Computed values

optB88-vdW predicts that Zr3Ti3Sn2Si (P-62m) has a density of states within about 0.2 eV of the Fermi level of 0.559 states/eV per atom.
r2SCAN meta-GGA predicts that NiO3Sc (R-3c) has a density of states within about 0.2 eV of the Fermi level of 0.118 states/eV per atom, a spin polarisation near the Fermi level of 100 % and a largest spin moment on one atom of 0.944 μB.
HSE06 hybrid DFT predicts that Al3InN3Sb (Cm) has a density of states within about 0.2 eV of the Fermi level of 0.113 states/eV per atom.
DFT-LDA gives Hf3PdSb2Zr3 (P-62m) a density of states within about 0.2 eV of the Fermi level of 0.682 states/eV per atom.
SCAN predicts that BCo6Hf2 (Fm-3m) (under biaxial strain of +1.5% in the (001) plane) has a density of states within about 0.2 eV of the Fermi level of 0.259 states/eV per atom, a spin polarisation near the Fermi level of -85.10 % and a largest spin moment on one atom of 0.841 μB.
HSE06 hybrid DFT predicts that Al3CuNiPdZr3 (P-6) has a density of states within about 0.2 eV of the Fermi level of 0.422 states/eV per atom.
rMS-RPBEl predicts that PSeU (P4/nmm) (uniaxial strain ∥ [001]: +1.6%) has a density of states within about 0.2 eV of the Fermi level of 1.800 states/eV per atom, a spin polarisation near the Fermi level of 84.12 % and a largest spin moment on one atom of 2.111 μB. Experimentally, unstrained PSeU (P4/nmm) has an ordered moment of 1.35 μB (for U, 4 K, neutron powder diffraction).
N12 gives GaIn3N3Sb (P3m1) (uniaxial strain ∥ [0001]: +0.5%) a density of states within about 0.2 eV of the Fermi level of 0.208 states/eV per atom.
PBEsol+SOC predicts that CoPd5 (R32) has a density of states within about 0.2 eV of the Fermi level of 1.376 states/eV per atom, a largest spin moment on one atom of 2.152 μB and a largest orbital moment on one atom, in size of 0.122 μB.
WC gives InAl3N3As (Cm) a density of states within about 0.2 eV of the Fermi level of 0.180 states/eV per atom.
WC gives C4Cr4Sc (I4/m) a density of states within about 0.2 eV of the Fermi level of 0.782 states/eV per atom.
DFT (PBEsol) predicts that AlBMn (C2/m) (under biaxial strain of +1.2% in the (001) plane) has a density of states within about 0.2 eV of the Fermi level of 0.251 states/eV per atom, an energy relative to the unstrained cell of 3.345 meV/atom and a mean in-plane stress, positive in tension of 4.187 GPa.
r2SCAN meta-GGA predicts that FeGe2MnY (I-4m2) has a density of states within about 0.2 eV of the Fermi level of 0.550 states/eV per atom, a spin polarisation near the Fermi level of -32.86 % and a largest spin moment on one atom of 3.515 μB.
r2SCAN meta-GGA gives Zn2In2GaGe (P1) (-0.8% biaxial strain in the (001) plane) a density of states within about 0.2 eV of the Fermi level of 0.313 states/eV per atom, an energy relative to the unstrained cell of 0.969 meV/atom and a mean in-plane stress, positive in tension of -0.978 GPa.
HLE17 predicts that LaAuCu2 (Cmcm) has a density of states within about 0.2 eV of the Fermi level of 0.875 states/eV per atom.
r²SCAN+rVV10 gives Ir2Pt7 (P-31m) a density of states within about 0.2 eV of the Fermi level of 1.560 states/eV per atom.